compound & space group & theory & remark & highest zone-center phonon [cm-1] & observed \\
\hline
Cs$_2$Te$_3$ & Cmc2$_1$ & r²SCAN+rVV10 & without LO-TO splitting & 165 & - \\
Na$_3$SeF & Pm$\bar{3}$m & r²SCAN & without LO-TO splitting & 331 & - \\
NbC$_2$O$_4$ & Cm & r²SCAN+rVV10 & without LO-TO splitting & 1833 & - \\
sodium azide & Pmmn & HSE & without LO-TO splitting & 2220 & - \\
cubic potassium aluminate & - & r²SCAN & without LO-TO splitting & 973 & - \\
Ba$_2$PbZrO$_6$ & P4/mbm & r²SCAN & without LO-TO splitting & 759 & - \\
RbKSe$_3$ & Cmc2$_1$ & r²SCAN+rVV10 & without LO-TO splitting & 254 & - \\
Na$_2$La$_2$Ti$_3$O$_{10}$ & I4/mmm & r²SCAN & without LO-TO splitting & 914 & highest zone-centre phonon 902 cm⁻¹ (powder, Raman spectroscopy) \\